Calculated properties

compound & space group & case & functional & remark & result & measured \\
\hline
Ca2IrO4 & I4/mmm & - & HLE17 & - & density of states within about 0.2 eV of the Fermi level 0.570 states/eV per atom & - \\
Ca$_{3}$MgZn$_{2}$N$_{2}$As$_{2}$ & Pm, No. 6 & - & PBEsol & - & calculated band gap 0.48 eV & - \\
Mg$_{2}$PbGeO$_{4}$ & Cm, No. 8 & - & MACE-MPA-0 (machine-learned potential) & doubtful: it relaxed to a cell whose proportions differ from the given one's by over 8%; without LO-TO splitting & highest zone-center phonon frequency 490 cm⁻¹ & - \\
CsCl-type RhIn & Pm$\bar{3}$m, No. 221 & - & r2SCAN+rVV10 & - & volume 16.4 Å³ per atom & volume = 16.32 Å³/atom (diffraction) \\
Mg$_{3}$SnZn$_{3}$O$_{7}$ & R3m, No. 160 & - & r²SCAN & - & density 4.724 g/cm³; mean distance to the nearest neighbour 1.993 Å; lattice constant a 3.234 Å; lattice constant c 58.17 Å; mean distance from the Sn site to its 4 nearest neighbours 2.302 Å & - \\
SbSe2 & C2/m & started as C2 & rev-vdW-DF2 & - & formation energy -0.22 eV per atom & - \\
Ba2CaWO6 & C2/m & - & HSE06 & - & calculated band gap 4.38 eV & Ba2CaWO6 (I4/m): optical gap = 3.6 eV (at room temperature, from the onset of optical absorption) \\
GeBi2Se4 & - & sheet & r²SCAN & doubtful & ionization potential 4.95 eV & - \\
In$_{6}$AlSb$_{7}$ & R3m, No. 160 & +1.5% uniaxial strain along [1-100] & SevenNet-0 (machine-learned potential) & - & volume 35.7 Å³ per atom & - \\
corundum-type Mg4Ta2O9 & P-3c1 & +1.5% biaxial strain in the (0001) plane, other dimensions held & MACE-MPA-0 (machine-learned potential) & - & energy relative to the unstrained cell 5.553 meV/atom; mean in-plane stress, positive in tension 5.141 GPa & - \\
In$_{3}$AlN$_{2}$P$_{2}$ & Pmm2, No. 25 & - & PET-OMAD-S (machine-learned potential) & - & formation energy -0.15 eV per atom & - \\
Al2Te3 & I41md & +1.2% uniaxial strain along [110] & HSE06 & - & lattice constant a 7.747 Å; lattice constant c 11.97 Å; density 4.039 g/cm³; mean distance to the nearest neighbour 2.602 Å; shortest distance from Al to its first shell of neighbours 2.578 Å; longest distance from Al to its first shell of neighbours 2.677 Å & unstrained Al2Te3 (phase not stated): density = 4.5 g/cm³ (300 K) \\
Er$_{3}$GaO & Pm$\bar{3}$m, No. 221 & - & PBEsol & - & volume 20.1 Å³ per atom & - \\
MnGeO$_{4}$ & C2/m, No. 12 & - & MS0 & doubtful & hole mass (harmonic mean over directions) 2.086 m_e & - \\
Cd5SSeTe3 & Cm, no. 8 & (001) plane strained biaxially by +4.5%, remaining dimensions unchanged & PBEsol & doubtful: two programs disagree under PBEsol & energy relative to the unstrained cell 33.34 meV/atom & - \\
KMgBiI6 & P312 & - & MACE-MPA-0 (machine-learned potential) & - & volume 46.9 Å³ per atom & - \\
Ir$_{2}$CoPdSi$_{2}$ & P3m1, No. 156 & -3% biaxial strain in the (0001) plane & vdW-DF-C09 & - & density of states within about 0.4 eV of the Fermi level 0.660 states/eV per atom; spin polarisation near the Fermi level -31.49 %; largest spin moment on one atom 1.314 μB & - \\
AgCuBi & I4/mmm, No. 139 & +2.4% uniaxial strain along [100] & PBEsol & - & calculated band gap 0.00 eV & - \\
indium nitride & F$\bar{4}$3m, No. 216 & - & B3LYP & - & calculated band gap 0.80 eV & band gap = 0.61 eV (zincblende, direct) \\
C$_{10}$H$_{9}$N$_{3}$ & P$\bar{1}$, No. 2 & at 0.5 GPa & r2SCAN+D3(BJ) & - & hole mass (harmonic mean over directions) 3.263 m_e & - \\
TiMo$_{3}$Se$_{6}$Te$_{2}$ & Cm, No. 8 & - & rev-vdW-DF2 & - & formation energy -0.62 eV per atom & - \\
LuTaO4 & I41/amd & - & SCAN & - & mean electron effective mass 0.55 electron masses & - \\
WNb$_{2}$O$_{6}$ & C222, No. 21 & - & MACE-MPA-0 (machine-learned potential) & - & lowest optical phonon at the zone centre (negative if imaginary) 41.38 cm⁻¹ & - \\
RuNb3C2N2 & P3m1 & - & BEEF-vdW & - & volume 11.1 Å³ per atom & - \\
CaMgGe & P-62m & - & LDA & - & elastic constant C44 50.75 GPa; Poisson's ratio (Hill average) 0.170; longitudinal speed of sound in a polycrystal 5.789 km/s; transverse speed of sound in a polycrystal 3.651 km/s; elastic Debye temperature 428.4 K & - \\
ordered W$_{0.75}$Mo$_{0.25}$O$_{3}$ & Pmm2, No. 25 & -0.5% biaxial strain in the (010) plane & PBEsol & doubtful & mean electron effective mass 0.23 electron masses & - \\
C$_{20}$H$_{16}$Br$_{2}$ & P$\bar{1}$, No. 2 & at 6 GPa & LDA & - & hole mass (harmonic mean over directions) 1.703 m_e & - \\
MgHgZn$_{4}$Te$_{6}$ & P3m1, No. 156 & - & PBEsol & - & hole mass (harmonic mean over directions) 0.224 m_e & - \\
Fe$_{3}$Ir & P6$_{3}$/mmc, No. 194 & +3% biaxial strain in the (0001) plane & vdW-DF-cx & - & density of states within about 0.2 eV of the Fermi level 1.312 states/eV per atom & - \\
InScBi & P4/nmm, No. 129 & - & r²SCAN & - & formation energy -0.40 eV per atom & - \\
Fe4Pt3Pd & Pmmm & - & v2-sregTM & - & density of states within about 0.2 eV of the Fermi level 0.665 states/eV per atom; spin polarisation near the Fermi level -47.56 %; largest spin moment on one atom 3.045 μB & - \\
scheelite-type yttrium orthovanadate & - & +2.4% biaxial strain in the (100) plane, other dimensions held & PBEsol & doubtful: two programs disagree under PBEsol & energy relative to the unstrained cell 12.59 meV/atom & - \\